DFT results

## HfC, slab cut parallel to the (001) plane, thickness of about 12 Å, with substitution of the outermost Hf by V
PBEsol results
work function: 4.55 eV

## GaBi (P4/nmm), (001) surface, 14.1 Å film
LDA results
work function: 4.57 eV

## Be2MnCo (Fm-3m), (110) surface, 3.7 Å film
PBE results
work function: 4.50 eV

## FeB4, slab cut parallel to the (010) plane, thickness of about 8 Å, with substitution of the outermost B by Ga
PBE results
work function: 4.51 eV

## GaSBr, As substituting for S in a sheet, 12.5% As
TPSS results
work function: 5.93 eV

## tetragonal LaC2 (I4/mmm), (110) surface plane, 14.0 Å thick
LDA results
work function: 2.78 eV

## PtPdGe2 (Pmn2_1), (100) surface plane, 3.6 Å thick
PBEsol results
work function: 4.93 eV

## CoNi2Si6 (I4/mmm), (100) surface plane, 5.7 Å thick
r2SCAN results
work function: 5.05 eV

## rock-salt TaC (Fm-3m), (001) surface plane, 11.1 Å thick
MS2 results
work function: 3.58 eV
experiment: work function = 4.3 eV ((001) face, experiment quoted from Aizawa)

## Ti2Co4AgAl (Cmmm), (100) surface plane, 15.1 Å thick
PBEsol results
work function: 4.55 eV

## Co, slab cut parallel to the (111) plane, thickness of about 14 Å, with substitution of the outermost Co by Pt
PW91 results
work function: 5.30 eV

## Ti2Sn (P63/mmc), (11-20) surface, 9.4 Å film
PBEsol results
work function: 4.35 eV

## VReSi4 (C2/m), (100) surface plane, 15.3 Å thick
PBEsol results
work function: 4.49 eV

## IrMoO5 (Amm2), (010) surface plane, 7.9 Å thick
r2SCAN results
work function: 5.35 eV

## B20 NiSi, (001) surface plane, 4.5 Å thick
vdW-DF2 results
work function: 4.71 eV
experiment: NiSi (Pnma): work function = 4.84 eV (approximate value)

## Bi2Sb2SeSTe4, neutral Te vacancy (site 2 of 4) in a sheet, 20-atom cell
r²SCAN+D3(BJ) results
remark: doubtful
work function: 5.07 eV

## MoP, slab cut parallel to the (10-10) plane, thickness of about 14 Å, with substitution of the outermost P by As
PBE results
work function: 4.60 eV

## epsilon-Au3In, (100) surface plane, 7.0 Å thick
LDA results
work function: 5.15 eV

## MnCo2 (P-3m1), (0001) surface plane, 11.9 Å thick
r2SCAN results
remark: doubtful
work function: 4.79 eV

## MnP-type RhGe, (100) surface plane, 11.3 Å thick
PBEsol results
work function: 4.65 eV

## Mg2SnSiN4 (I-4), (100) surface plane, 7.1 Å thick
PBE+D3 results
work function: 5.16 eV

## CdCoO2 (R-3m), (10-10) surface plane, 4.4 Å thick
PBEsol results
work function: 4.63 eV

## ZrFePdSi2 (I-4m2), (100) surface plane, 7.7 Å thick
PBE results
remark: doubtful
work function: 4.32 eV

## WMoN (P2/m), (110) surface plane, 7.4 Å thick
PBEsol results
work function: 4.15 eV